Computed values

InGaN2 (P3m1) / LDA / mean atomic volume: 13 Å³ per atom
Tm2Fe17B3 (R-3m, #166) / PBE / mean atomic volume: 12 Å³ per atom
Ru3MnO8 (C2/m, #12), (001)-plane biaxial strain: -1.5% / PET-OMat-S (machine-learned potential) / mean atomic volume: 11 Å³ per atom
CoAlCu2 (P4mm, #99) / MACE-MPA-0 (machine-learned potential) / mean atomic volume: 12 Å³ per atom
BaBPF10 (P-62m, #189) / PET-MAD-S 1.6 (machine-learned potential) / mean atomic volume: 15 Å³ per atom
CdSnO2 (P4mm, #99) / SevenNet-0+D3(BJ) (machine-learned potential) / mean atomic volume: 16 Å³ per atom
Ge4SiC3 (P3m1), at 1.5 GPa / PET-OMat-S (machine-learned potential) / mean atomic volume: 14 Å³ per atom
chalcopyrite MgSiP2 (I-42d), +1.6% uniaxial strain along [001] / MACE-MPA-0 (machine-learned potential) / mean atomic volume: 21 Å³ per atom; vs experiment: unstrained MgSiP2 (I-42d): volume 20.65 Å³/atom (diffraction)
Rh (Fm-3m, #225) / LDA / mean atomic volume: 13 Å³ per atom; vs experiment: volume 13.75 Å³/atom (diffraction)
Ni3Fe (Pmmn, #59) / EAM (force field) / mean atomic volume: 11 Å³ per atom; vs experiment: Ni3Fe (Pm-3m): volume 11.14 Å³/atom (diffraction)
α-PbO, (001)-plane biaxial strain: +2.25% / r2SCAN+rVV10 / mean atomic volume: 20 Å³ per atom; vs experiment: unstrained PbO (P4/nmm): volume 19.83 Å³/atom (295 K, diffraction)
Ca2SO (P4/mmm, #123) / PBE / mean atomic volume: 19 Å³ per atom
SrTi2SnS6 (P4/mmm, #123), under 6 GPa pressure / MACE-MPA-0 (machine-learned potential) / mean atomic volume: 20 Å³ per atom
orthorhombic Ba2In2O5 / MACE-MPA-0 (machine-learned potential) / mean atomic volume: 18 Å³ per atom; vs experiment: volume 16.97 Å³/atom (diffraction)
ScGaO3 (R-3, #148) / PBE / mean atomic volume: 11 Å³ per atom
MgCu2 (I4/mmm, #139), under uniaxial strain of -3% in the [100] direction / PET-MAD-S 1.6 (machine-learned potential) / mean atomic volume: 14 Å³ per atom; vs experiment: unstrained MgCu2 (Fd-3m): volume 14.42 Å³/atom (diffraction)
cubic HgTe (F-43m, #216) / PBE / mean atomic volume: 37 Å³ per atom; vs experiment: volume 33.50 Å³/atom (diffraction)
Pd5PbSi (R3m, #160) / PBE / mean atomic volume: 17 Å³ per atom
H2Sb2ZrO6 (P-3m1, #164) / PBE+D3(BJ) / mean atomic volume: 15 Å³ per atom
TiGeSiO6 (P2, #3), (001)-plane biaxial strain: -2% / MACE-MPA-0 (machine-learned potential) / mean atomic volume: 17 Å³ per atom
Gd3CuSnS7 (P6_3, #173) / PBE+U / mean atomic volume: 22 Å³ per atom
zinc blende HgS / LDA / mean atomic volume: 25 Å³ per atom; vs experiment: volume 25.05 Å³/atom (diffraction)
ordered Ge0.75Si0.25 (C2/m, #12), (100)-plane biaxial strain: +0.8% / PBEsol / mean atomic volume: 22 Å³ per atom
In2HfNbSi2 (P-3m1, #164) / PBE / mean atomic volume: 19 Å³ per atom
Ta2W2Se5Te3 (P3m1) / PBE+D3(BJ) / mean atomic volume: 22 Å³ per atom
RuSi2 (Fm-3m, #225) / PBE / mean atomic volume: 15 Å³ per atom
ordered PbS0.25Se0.75 (Imm2, #44) / LDA / mean atomic volume: 33 Å³ per atom
AgIn2 (P-3m1) / PBEsol / mean atomic volume: 22 Å³ per atom; vs experiment: AgIn2 (I4/mcm): volume 22.17 Å³/atom (diffraction)
In2MnF4 (I4/mmm, #139) / PBEsol / mean atomic volume: 17 Å³ per atom
Nb (Im-3m) / WC / mean atomic volume: 18 Å³ per atom; vs experiment: volume 18.07 Å³/atom (diffraction)
In4P2AsSb (Pmm2) / PET-OMAD-S (machine-learned potential) / mean atomic volume: 28 Å³ per atom
Ta3VO8 (P2/m, #10), (001)-plane biaxial strain: -1% / PBE / mean atomic volume: 12 Å³ per atom